Simulation summary

Si3GeN4 (space group Pm)
functional: HSE06 hybrid DFT
atomic volume: 12.9 A^3/atom

In2Al3PAs4 (space group I-4m2), +3.6% shear strain between [001] and [100]
functional: HSE06 hybrid DFT
calculated band-gap energy: 1.73 eV

CdHgC4N4S4 (space group I-4)
functional: HSE06 hybrid DFT
calculated band-gap energy: 3.60 eV
experimental value: band gap = 3.27 eV

KRb2CsS2 (space group P-4m2), +3.6% uniaxial deformation along [100]
functional: r2SCAN meta-GGA
ε_s: 6.4

SnLaMg (space group I4/mmm)
functional: SevenNet-l3i5 (machine-learned potential)
atomic volume: 29.0 A^3/atom

Ga3AlPBiAs2 (space group Pm)
functional: HSE06 hybrid DFT
remark: doubtful: it includes the strain energy of another functional's geometry
ΔH_f: -0.35 eV/atom

Zr2HfBa3O9 (space group P-3m1)
functional: LAK
remark: doubtful: it includes the strain energy of another functional's geometry
ΔH_f: -3.69 eV/atom

Ti2RhPtGa2 (space group P-6m2), +2.4% biaxial strain in the (0001) plane
functional: SevenNet-l3i5 (machine-learned potential)
atomic volume: 15.7 A^3/atom

CsAsTe2 (space group R3m)
functional: PET-MAD-S 1.6+D3(BJ) (machine-learned potential)
atomic volume: 34.9 A^3/atom

CdCsSb (space group P63/mmc)
functional: PET-OMAD-S+D3(BJ) (machine-learned potential)
ΔH_f: -0.36 eV/atom

NbKS2 (space group P-6m2)
functional: GGA-PBEsol
orientationally averaged refractive index in the long-wavelength limit: 3.237

GaAl2As2Bi (space group I-4m2)
functional: GGA-PBEsol
atomic volume: 25.6 A^3/atom

Ga6BAs7 (space group R3m)
functional: r2SCAN meta-GGA
remark: without LO-TO splitting
highest optical phonon frequency at Γ: 634 1/cm

Cd2Na2RbKTe4 (space group C222)
functional: PET-OMAD-S (machine-learned potential)
ΔH_f: -0.75 eV/atom

RuMnTa2 (space group Fm-3m)
functional: PET-OMat-S (machine-learned potential)
ΔH_f: -0.29 eV/atom

yavapaiite-type BaGeP2O8 (space group C2/m)
functional: mBJ
calculated direct band gap: 6.661 eV

Hf3NbC4 (space group Pmmm)
functional: r2SCAN meta-GGA
calculated density: 11.57 g cm⁻³
mean nearest-neighbour distance: 2.287 Å
cell length a: 3.251 Å
b: 4.588 Å
c lattice constant: 6.509 Å
average distance from the Hf site to its 6 nearest neighbors: 2.304 Å

PdIrHfSc (space group F-43m)
functional: MACE-MPA-0 (machine-learned potential)
lowest zone-center optical phonon frequency (negative if imaginary): 75.22 1/cm

CaLaPtCu (space group P3m1)
functional: DFT-LDA
electronic DOS in a window of about ±0.2 eV centered on the Fermi energy: 0.623 states/eV per atom
mean Fermi velocity ⟨v_F⟩: 3.560 10⁵ m/s

Mg2HfZrPt4 (space group P4/mmm)
functional: HSE06 hybrid DFT
remark: doubtful: it includes the strain energy of another functional's geometry
ΔH_f: -1.10 eV/atom

GaW6Ti (space group Amm2)
functional: r2SCAN meta-GGA
calculated density: 16.05 g cm⁻³
mean nearest-neighbour distance: 2.716 Å
cell length a: 3.190 Å
b: 8.924 Å
c lattice constant: 8.875 Å
average distance from the W site to its 14 nearest neighbors: 2.916 Å

Sc4PSe3 (space group Pm-3m), (111) biaxial strain, ε = -2%
functional: WC
atomic volume: 18.9 A^3/atom

Hg2Cd2BeTe5 (space group P1)
functional: r2SCAN meta-GGA
atomic volume: 32.3 A^3/atom

Cd7MgSSe7 (space group P3m1)
functional: GGA-PBEsol
average electron effective mass: 0.08 mₑ

InZnPTe (space group R3m)
functional: r2SCAN meta-GGA
Γ-point frequency of the computational cell's topmost phonon branch: 335.7 1/cm

Cd2AlBiO6 (space group R3), on the lattice of Mg2AlBiO6
functional: r2SCAN0
calculated band-gap energy: 3.73 eV

Ga2YGe2 (space group P-3m1)
functional: HSE06 hybrid DFT
calculated band-gap energy: 0.00 eV

Al3AgIrMo3 (space group P3m1)
functional: r2SCAN meta-GGA
atomic volume: 16.4 A^3/atom

Tl2SBr2Cl4 (space group I4/mmm)
functional: LAK
atomic volume: 28.3 A^3/atom

β-PbO
functional: r2SCAN+rVV10
atomic volume: 19.2 A^3/atom
experimental value: volume = 19.08 Å³/atom (diffraction)

Ti2SeS (space group Imma)
functional: GGA-PBEsol
electronic DOS in a window of about ±0.2 eV centered on the Fermi energy: 0.729 states/eV per atom

Nb3Ta4 (space group R-3m)
functional: GGA-PBEsol
resistivity ρ at 300 K: 16.5 μΩ-cm